First-principles data

Crystal & Symmetry & System & Method & V/N [A^3/atom] & experiment \\
\hline
yttrium oxide & R$\bar{3}$c, No. 167 & - & MS2 & 14.5 & Y2O3 (Ia-3): volume 14.87 Å³/atom (diffraction) \\
Si$_5$GeP$_8$ & Pm, No. 6 & - & PET-OMAD-S (machine-learned potential) & 20.4 & - \\
NiPtSi$_2$ & Pmn2$_1$, No. 31 & (010) biaxial strain, ε = -2.4% & PET-OMAD-S (machine-learned potential) & 13.2 & - \\
BN & P-6m2 & - & DFT (LDA) & 8.4 & BN (F-43m): volume 5.91 Å³/atom (diffraction) \\
Ti$_2$PbBaO$_6$ & P4/mmm, No. 123 & - & PET-OMat-S (machine-learned potential) & 12.8 & - \\
AlGaN$_2$ & P$\bar{6}$m2, No. 187 & - & LAK & 10.7 & - \\
Tl2SrPbI6 & C2/m & -1.5% biaxial strain in the (001) plane & DFT-PBEsol & 39.9 & - \\
HfSnS4 & R-3m & - & PET-OMat-S (machine-learned potential) & 22.3 & - \\
Sn2PbSi & R3m & - & rSCAN & 33.0 & - \\
GaAuS$_2$ & P$\bar{3}$m1, No. 164 & - & PET-OMat-S (machine-learned potential) & 18.4 & - \\
SnCu$_6$Sb & Pmm2, No. 25 & -1.5% uniaxial deformation along [001] & PET-OMAD-S (machine-learned potential) & 13.9 & - \\
SnGeSi6 & P-42m & - & DFT-PBEsol & 22.3 & - \\
HgCdS$_2$ & P3m1, No. 156 & - & PW91 & 25.9 & - \\
CrNaSe$_2$ & R$\bar{3}$m, No. 166 & (0001) biaxial strain, ε = +1% & DFT-r2SCAN & 20.9 & unstrained CrNaSe2 (R-3m): volume 20.34 Å³/atom (4 K, diffraction) \\
AlScN$_2$ & C2/m, No. 12 & - & DFT-PBEsol & 9.8 & - \\
Fe$_3$Na$_2$P$_2$Cl$_2$ & C2/c, No. 15 & - & PET-OMat-S (machine-learned potential) & 19.1 & - \\
ReMoS$_4$ & P$\bar{3}$m1, No. 164 & - & PBE+D3(BJ) & 17.0 & - \\
TiGeSi & Fdd2, No. 43 & - & DFT-PBEsol & 14.6 & - \\
AuYO$_2$ & P6$_3$/mmc, No. 194 & (0001) biaxial strain, ε = +1.5% & MACE-MPA-0 (machine-learned potential) & 17.4 & - \\
NbCrS$_4$ & Cmmm, No. 65 & AFM, alternating (001) planes & DFT-PBEsol & 18.2 & - \\
ZnSn$_2$MgO$_4$ & P4mm, No. 99 & - & PBE+D3(BJ) & 14.6 & - \\
Ga3NPAs & P3m1 & +1.2% biaxial strain in the (11-20) plane & PET-OMat-S (machine-learned potential) & 18.9 & - \\
K2CuPCl6 & Fm-3m & - & rev-vdW-DF2 & 23.6 & - \\
Ge$_3$SiO$_8$ & C2, No. 5 & - & PET-OMat-S (machine-learned potential) & 15.5 & - \\
Ni$_2$Ti$_2$GeSi$_3$ & Pm, No. 6 & (001) biaxial strain, ε = +2% & DFT-PBE & 14.4 & - \\
Sb3Al3N2As4 & P3m1 & - & DFT-PBEsol & 22.3 & - \\
stishovite (silica) & - & - & WC & 7.9 & volume 7.77 Å³/atom (diffraction) \\
SnC$_2$ & P$\bar{3}$m1, No. 164 & - & DFT-PBE & 13.4 & - \\
vacancy-ordered double perovskite rubidium hexachlorostannate & - & - & SevenNet-0 (machine-learned potential) & 31.8 & volume 28.94 Å³/atom (diffraction) \\
CsCl-type thallium chloride & - & - & DFT (LDA) & 25.0 & volume 29.68 Å³/atom (diffraction) \\
CdZnSe2 & P3m1 & - & PET-OMAD-S (machine-learned potential) & 25.2 & - \\
SnZn$_4$SiO$_8$ & I$\bar{4}$, No. 82 & (110) biaxial strain, ε = -1% & DFT-PBEsol & 12.2 & - \\